Simulation summary

Compound  Space group  Case  Method  Remark  Result  expt.
Ti4W (010) surface  #11  6.9-Å-thick slab  HISS  doubtful: it includes the strain energy of another functional's geometry  surface energy 2.48 J/m²  -
beta-osmium tetraphosphide  #2  S incorporated on the P sublattice (S_P) (site 4 of 6), substitution level 1/36  PBEsol  doubtful: the cell isn't fully relaxed  net spin moment of the cell 1 μB; largest spin moment on one atom 0.229 μB  -
Ga5AlAs5Sb  Cm  neutral Li interstitial, 36-atom cell  HSE06  -  computed widest gap near the Fermi level 1.228 eV; computed gap between filled and empty levels 0.000 eV  -
TiNb2  #139  neutral Nb on the Ti site (Nb_Ti), 27-atom supercell, Nb-rich conditions  r²SCAN  -  formation energy -0.04 eV  -
In2S3  -  sheet  r²SCAN  -  electron affinity 4.77 eV  -
24R-silicon carbide  #160  Ga incorporated on the Si sublattice (Ga_Si) (site 3 of 8), x_Ga = 12.5%  rev-vdW-DF2  doubtful: the cells may be in different spin or electronic states, so their differences needn't come from the stated change  computed widest gap near the Fermi level 0.632 eV  undoped SiC (24R, R3m): band gap 2.73 eV (indirect, exciton energy gap, free-exciton binding energy not added, low temperature, optical absorption and luminescence)
Ni2SnSb  Pmmn  Al substituting for Sb, 1 in 8  r²SCAN  -  density of states within about 0.4 eV of the Fermi level 0.460 states/eV per atom  -
NbRuP (001) surface  #62  14.3-Å-thick slab  LDA  -  work function 4.04 eV  -
Hf3PtCu2Zn3  #189  Cd incorporated on the Zn sublattice (Cd_Zn), x_Cd = 16.7%  LAK  -  density of states within about 0.4 eV of the Fermi level 0.592 states/eV per atom  -
Fr2TaOCl5  #107  -  PET-MAD-S 1.6 (machine-learned potential)  without LO-TO splitting  highest zone-center phonon 916 cm⁻¹  -
Li2ReBr6  #162  isolated sheet, 2 layers thick  HISS  not the ground state  magnetic moment 0.33 μB per atom  -
KCa2BiO5  #71  -  r²SCAN  doubtful  hole mass (harmonic mean over directions) 2.258 m_e  -
BaAlBO3F2  #176  neutral Al on the Ba site (Al_Ba), 48 atoms/cell  r2SCAN0  doubtful  computed widest gap near the Fermi level 3.949 eV  undoped BaAlBO3F2 (P-62c): optical gap 7.52 eV (UV absorption edge)
ZrNbTe4  #164  Cr incorporated on the Nb sublattice (Cr_Nb), substitution level 1/4  BEEF-vdW  -  density of states within about 0.4 eV of the Fermi level 0.501 states/eV per atom; spin polarisation near the Fermi level 1.87 %; net spin moment of the cell 3.449 μB; largest spin moment on one atom 2.977 μB  -
Ca3Ni4In4  -  slab cut parallel to the (001) plane, ca. 8 Å thick, in the ordered crystal's own setting, outermost In sites occupied by Tl  PBEsol  -  density of states within about 0.2 eV of the Fermi level 0.763 states/eV per atom  -
CdS (cadmium sulfide)  #8  As incorporated on the S sublattice (As_S) (site 4 of 6), substitution level 1/24  r²SCAN  -  lattice constant a 7.196 Å; lattice constant b 4.155 Å; lattice constant c 20.62 Å; mean distance from the doped site to its 4 nearest neighbours 2.603 Å; change in volume per atom 0.511 %  -